DFT results

[HISS+SOC] 2H-BaNiO3 (space group P6_3/mmc), under uniaxial strain of -1% in the [0001] direction: average volume per atom = 12.9 Å^3/atom [lab value: unstrained BaNiO3 (P63/mmc): volume = 13.20 Å³/atom (diffraction)]
[MS-PBEl] orthorhombic AlCoRhNi (space group Pmmm): average volume per atom = 12.3 Å^3/atom
[PET-OMat-S (machine-learned potential)] tetragonal Ca2AgIn (space group P4/mmm): average volume per atom = 27.2 Å^3/atom
[hybrid DFT (HSE06)] monoclinic Sc2S3 (space group C2/m): average volume per atom = 21.3 Å^3/atom
[DFT (r2SCAN)] monoclinic K6Hg3O (space group C2/m), P = 1 GPa: average volume per atom = 34.2 Å^3/atom
[SevenNet-0 (machine-learned potential)] tetragonal YZr2N3 (space group I4/mmm), biaxially strained by -1% in the (001) plane: average volume per atom = 12.9 Å^3/atom
[DFT (PBEsol)] Zn4AuCu (space group P4/mmm): average volume per atom = 13.8 Å^3/atom
[r²SCAN+rVV10] tetragonal Pb5C4Ge (space group I-4): average volume per atom = 20.6 Å^3/atom
[HSE03] Si3CSn2 (space group Imm2), -0.75% biaxial strain in the (100) plane: average volume per atom = 20.4 Å^3/atom
[DFT (PBEsol)] trigonal Cd2MgSSe2 (space group P3m1): average volume per atom = 26.2 Å^3/atom
[DFT (PBEsol)] tetragonal MgCd2HgSe4 (space group I-42m), biaxially strained by -2.4% in the (001) plane: average volume per atom = 27.3 Å^3/atom
[hybrid DFT (HSE06)] rhombohedral MgCdO2 (space group R3m): average volume per atom = 14.1 Å^3/atom
[hybrid DFT (HSE06)] Ag2ZnGa (space group Cmmm) (remark: doubtful: it relaxed to a cell whose proportions differ from the given one's by over 8%): average volume per atom = 16.7 Å^3/atom
[PET-OMat-S (machine-learned potential)] rhombohedral In4GaAsSb4 (space group R3m), P = 3 GPa: average volume per atom = 31.7 Å^3/atom
[hybrid DFT (HSE06)] TiNb2C2 (space group Immm): average volume per atom = 12.7 Å^3/atom
[DFT (r2SCAN)] tetragonal Ti2Pd2Cu2InAl (space group P-4m2): average volume per atom = 15.0 Å^3/atom
[DFT-LDA] monoclinic Sb3AsS2Se4 (space group Cm): average volume per atom = 23.7 Å^3/atom
[PET-OMat-S (machine-learned potential)] HfZrCSb (space group P63mc): average volume per atom = 17.8 Å^3/atom
[DFT (r2SCAN)] cubic Mn2CoAl (space group F-43m), under uniaxial strain of -1% in the [001] direction: average volume per atom = 12.9 Å^3/atom
[PET-MAD-S 1.6 (machine-learned potential)] monoclinic Fr6H2BrCl3 (space group Cm): average volume per atom = 40.6 Å^3/atom
[MACE-MPA-0 (machine-learned potential)] ScZr3 (space group Pmm2): average volume per atom = 23.3 Å^3/atom
[DFT (r2SCAN)] orthorhombic Ge2N2O (space group Cmc2_1), biaxially strained by -0.8% in the (001) plane: average volume per atom = 13.6 Å^3/atom [lab value: unstrained Ge2N2O (Cmc21): volume = 13.68 Å³/atom (diffraction)]
[r²SCAN+rVV10] BaSrAuP (space group F-43m): average volume per atom = 28.1 Å^3/atom
[hybrid DFT (HSE06)] RbLiMgSe2 (space group I-4m2): average volume per atom = 26.4 Å^3/atom
[DFT (r2SCAN)] orthorhombic In5As2Sb3 (space group Imm2): average volume per atom = 32.4 Å^3/atom
[DFT (PBEsol)] AlGa3TiO8 (space group Cm), at 5 GPa: average volume per atom = 10.6 Å^3/atom
[MS2] cubic CaLiScIn (space group F-43m): average volume per atom = 24.6 Å^3/atom
[hybrid DFT (HSE06)] rhombohedral Lu2C3N6 (space group R32): average volume per atom = 15.4 Å^3/atom [lab value: volume = 15.16 Å³/atom (293 K, diffraction)]
[PET-MAD-S 1.6 (machine-learned potential)] orthorhombic Si2CSn (space group Fmm2): average volume per atom = 18.5 Å^3/atom
[rVV10] trigonal HgBr2 (space group P3m1): average volume per atom = 30.2 Å^3/atom [lab value: HgBr2 (Cmc21): volume = 32.73 Å³/atom (diffraction)]
[rVV10] monoclinic V4I5Br3 (space group Cm) (remark: not the ground state): average volume per atom = 30.1 Å^3/atom
[DFT-LDA] rhombohedral Sb2Se2Te (space group R3m): average volume per atom = 27.4 Å^3/atom [lab value: volume = 28.79 Å³/atom (diffraction)]